DFT results

According to HSE06, NiMoF6 (#148) has a lattice constant a of 5.208 Å, a lattice constant c of 13.90 Å, a density of 4.097 g/cm³ and a mean distance to the nearest neighbour of 1.958 Å.
According to r²SCAN, MgCdPbZnSe4 (#82) has a lattice constant a of 6.264 Å, a lattice constant c of 11.73 Å, a density of 5.234 g/cm³, a mean distance to the nearest neighbour of 2.564 Å, a shortest distance from Se to its first shell of neighbours of 2.461 Å and a longest distance from Se to its first shell of neighbours of 2.943 Å.
At the r2SCAN+D3(BJ) level, HfSn3SSe7 (#156) (biaxially strained by +2.4% in the (0001) plane) shows a lattice constant a of 3.877 Å, a lattice constant c of 24.31 Å, a density of 5.875 g/cm³, a mean distance to the nearest neighbour of 2.703 Å, a shortest distance from Hf to its first shell of neighbours of 2.695 Å and a longest distance from Hf to its first shell of neighbours of 2.696 Å.
According to r²SCAN, YbNi4Cd (#216) has a lattice constant a of 6.930 Å, a density of 10.38 g/cm³, a mean distance to the nearest neighbour of 2.581 Å, a shortest distance from Yb to its first shell of neighbours of 2.874 Å and a longest distance from Yb to its first shell of neighbours of 3.001 Å. When YbNi4Cd (F-43m) is measured, a = 6.983 Å.
According to r²SCAN, HgGa4Sb4Te (#160) (-1% [11-20] uniaxial strain) has a lattice constant a of 4.378 Å, a lattice constant c of 54.32 Å, a density of 6.084 g/cm³, a mean distance to the nearest neighbour of 2.660 Å, a shortest distance from Ga to its first shell of neighbours of 2.632 Å and a longest distance from Ga to its first shell of neighbours of 2.672 Å.
At the HSE06+D3 level, H5NBr2 (#44) (under 4 GPa pressure) shows a lattice constant a of 5.516 Å, a lattice constant b of 5.598 Å, a lattice constant c of 6.883 Å, a density of 2.795 g/cm³, a mean distance to the nearest neighbour of 1.266 Å and a shortest distance from Br to its first shell of neighbours of 1.481 Å.
At the r²SCAN level, Sc3CSn (#221) shows a lattice constant a of 4.530 Å, a density of 4.743 g/cm³, a mean distance to the nearest neighbour of 2.453 Å and a mean distance from C to its 6 nearest neighbours of 2.265 Å. In experiments on Sc3CSn (Pm-3m), a = 4.516 Å (cubic antiperovskite).
At the r²SCAN level, BiNbO4 (#15) shows a lattice constant a of 7.176 Å, a lattice constant b of 11.26 Å, a lattice constant c of 5.111 Å, a density of 7.687 g/cm³, a mean distance to the nearest neighbour of 1.974 Å and a β of the conventional cell of 130.1 °. In experiments on BiNbO4 (phase not stated), the density is 7.297 g/cm³ (from XRD lattice parameters).
At the r²SCAN level, rutile VO2 (#136) (under 2.5 GPa pressure) shows a lattice constant a of 4.524 Å, a lattice constant c of 2.822 Å, a density of 4.768 g/cm³ and a mean distance to the nearest neighbour of 1.906 Å. In experiments on VO2 (rutile, P42/mnm) at ambient pressure, a = 4.555, c = 2.851 Å (metallic phase, above 340 K transition). In experiments on VO2 (tetragonal, P42/mnm) at ambient pressure, the density is 4.65 g/cm³ (theoretical density).
At the GGA-PBEsol level, Sr2HfZrP4 (#10) shows a lattice constant a of 6.695 Å, a lattice constant b of 3.860 Å, a lattice constant c of 7.167 Å, a density of 5.365 g/cm³, a mean distance to the nearest neighbour of 2.729 Å and a β of the conventional cell of 108.1 °.
According to r²SCAN, AgMnInTe3 (P1) (-1.5% biaxial strain in the (100) plane) has a lattice constant a of 4.589 Å, a lattice constant b of 6.348 Å, a lattice constant c of 7.738 Å, a density of 5.577 g/cm³, a mean distance to the nearest neighbour of 2.728 Å and a shortest distance from Ag to its first shell of neighbours of 2.760 Å.
At the r²SCAN level, Al4N3As (Pmm2) shows a lattice constant a of 3.243 Å, a lattice constant b of 6.824 Å, a lattice constant c of 4.572 Å, a density of 3.691 g/cm³ and a mean distance to the nearest neighbour of 1.974 Å.
According to r²SCAN, Ba2MgIn3 (#8) (biaxially strained by -0.75% in the (001) plane) has a lattice constant a of 12.20 Å, a lattice constant b of 5.196 Å, a lattice constant c of 8.621 Å, a density of 5.442 g/cm³, a mean distance to the nearest neighbour of 3.199 Å and a shortest distance from Ba to its first shell of neighbours of 3.543 Å.
According to HSE06, Cs2MgCdBr6 (#225) has a lattice constant a of 10.97 Å, a density of 4.441 g/cm³ and a mean distance to the nearest neighbour of 2.939 Å.
According to r²SCAN, Na2TaBiO6 (#146) has a lattice constant a of 5.572 Å, a lattice constant c of 13.82 Å, a density of 7.133 g/cm³, a mean distance to the nearest neighbour of 2.057 Å, a shortest distance from O to its first shell of neighbours of 1.964 Å and a longest distance from O to its first shell of neighbours of 2.334 Å.
According to GGA-PBEsol, Fe3Zn (#65) (remark: doubtful) has a lattice constant a of 3.479 Å, a lattice constant b of 3.481 Å, a lattice constant c of 7.253 Å, a density of 8.805 g/cm³, a mean distance to the nearest neighbour of 2.440 Å and a mean distance from Zn to its 12 nearest neighbours of 2.550 Å.
According to r²SCAN, Mg2CdZn2S5 (I-4m2) (-1.5% biaxial strain in the (001) plane) has a lattice constant a of 3.886 Å, a lattice constant c of 28.66 Å, a density of 3.469 g/cm³, a mean distance to the nearest neighbour of 2.397 Å, a shortest distance from Cd to its first shell of neighbours of 2.522 Å and a longest distance from Cd to its first shell of neighbours of 2.522 Å.
According to r²SCAN, In2S (#164) has a lattice constant a of 4.020 Å, a lattice constant c of 5.477 Å, a density of 5.668 g/cm³, a mean distance to the nearest neighbour of 2.844 Å and a mean distance from In to its 3 nearest neighbours of 2.844 Å. When In2S (phase not stated) is measured, the density is 5.87 g/cm³.
According to HSE06, Ag2ZnSnS4 (#7) (biaxially strained by +0.75% in the (001) plane) has a lattice constant a of 6.677 Å, a lattice constant b of 6.933 Å, a lattice constant c of 10.52 Å, a density of 4.659 g/cm³, a mean distance to the nearest neighbour of 2.418 Å and a shortest distance from Sn to its first shell of neighbours of 2.404 Å. In experiments on unstrained Ag2ZnSnS4 (pirquitasite, I-4), the density is 4.822 g/cm³ (calculated from X-ray cell, X-ray diffraction).
According to r²SCAN, ordered Sn0.125Ge0.75Si0.125 (#156) has a lattice constant a of 4.065 Å, a lattice constant c of 13.36 Å, a density of 5.062 g/cm³ and a mean distance to the nearest neighbour of 2.472 Å.
At the r²SCAN level, FeAsS (P21/c) (at 3 GPa) shows a lattice constant a of 5.661 Å, a lattice constant b of 5.610 Å, a lattice constant c of 5.681 Å, a density of 6.457 g/cm³, a mean distance to the nearest neighbour of 2.230 Å and a shortest distance from Fe to its first shell of neighbours of 2.168 Å. Experimentally, FeAsS (P21/c) has a = 5.761, b = 5.684, c = 5.767 Å (single crystal, 298 K, single-crystal X-ray diffraction, on the paper's own axes). Experimentally, FeAsS (arsenopyrite, P21/c) at ambient pressure has a density of 6.18 g/cm³ (calculated from cell, X-ray cell).
At the r²SCAN level, AuBiOTe (Cmme) (at 1.5 GPa) shows a lattice constant a of 5.716 Å, a lattice constant b of 5.771 Å, a lattice constant c of 10.39 Å, a density of 10.65 g/cm³ and a mean distance to the nearest neighbour of 2.515 Å.
According to HSE06+D3, ordered MgBr0.5I1.5 (#6) (-1.5% [010] uniaxial strain) has a lattice constant a of 6.993 Å, a lattice constant b of 4.023 Å, a lattice constant c of 7.077 Å, a density of 4.247 g/cm³, a mean distance to the nearest neighbour of 2.801 Å and a shortest distance from Mg to its first shell of neighbours of 2.712 Å.
According to GGA-PBEsol, Pb3Sn2SeTe4 (#160) has a lattice constant a of 4.463 Å, a lattice constant c of 54.68 Å, a density of 7.649 g/cm³ and a mean distance to the nearest neighbour of 3.133 Å.
According to r2SCAN+D3(BJ), Hg3As2I2 (#12) (under 3 GPa pressure) has a lattice constant a of 12.25 Å, a lattice constant b of 3.859 Å, a lattice constant c of 8.508 Å, a density of 8.437 g/cm³, a mean distance to the nearest neighbour of 2.635 Å and a shortest distance from Hg to its first shell of neighbours of 2.507 Å.
According to r²SCAN, CrMo3Ru2 (#166) has a lattice constant a of 5.045 Å, a lattice constant c of 11.93 Å, a density of 10.27 g/cm³, a mean distance to the nearest neighbour of 2.599 Å, a shortest distance from Cr to its first shell of neighbours of 2.465 Å and a longest distance from Cr to its first shell of neighbours of 2.465 Å.
At the HSE06 level, ScCuSe2 (#12) shows a lattice constant a of 14.46 Å, a lattice constant b of 3.905 Å, a lattice constant c of 6.730 Å, a density of 5.252 g/cm³, a mean distance to the nearest neighbour of 2.502 Å and a β of the conventional cell of 117.5 °. In experiments on ScCuSe2 (trigonal, P-3), the density is 5.39 g/cm³ (X-ray).
At the r²SCAN level, ZrMnFeP2 (#22) shows a lattice constant a of 5.339 Å, a lattice constant b of 5.341 Å, a lattice constant c of 9.025 Å, a density of 6.812 g/cm³, a mean distance to the nearest neighbour of 2.325 Å and a mean distance from Zr to its 16 nearest neighbours of 2.929 Å.
According to HSE06, K2ZnSe2 (#72) has a lattice constant a of 6.977 Å, a lattice constant b of 13.21 Å, a lattice constant c of 6.492 Å, a density of 3.348 g/cm³, a mean distance to the nearest neighbour of 2.837 Å and a mean distance from K to its 8 nearest neighbours of 3.427 Å. In experiments on it, a = 6.928 Å (powder XRD, on the paper's own axes).
At the r²SCAN level, Ga4B3As7 (#160) shows a lattice constant a of 3.745 Å, a lattice constant c of 65.03 Å, a density of 5.272 g/cm³ and a mean distance to the nearest neighbour of 2.213 Å.
At the r²SCAN level, ordered Sc2In0.5Al0.5 (#38) shows a lattice constant a of 6.237 Å, a lattice constant b of 4.968 Å, a lattice constant c of 8.585 Å, a density of 4.015 g/cm³, a mean distance to the nearest neighbour of 2.922 Å and a mean distance from Al to its 11 nearest neighbours of 3.117 Å.
According to HSE06, In2O3 (#194) (under 6 GPa pressure) has a lattice constant a of 3.475 Å, a lattice constant c of 12.34 Å, a density of 7.143 g/cm³, a mean distance to the nearest neighbour of 2.099 Å, a shortest distance from In to its first shell of neighbours of 2.006 Å and a longest distance from In to its first shell of neighbours of 2.223 Å. In experiments on In2O3 (bcc, Ia-3) at ambient pressure, the density is 7.18 g/cm³.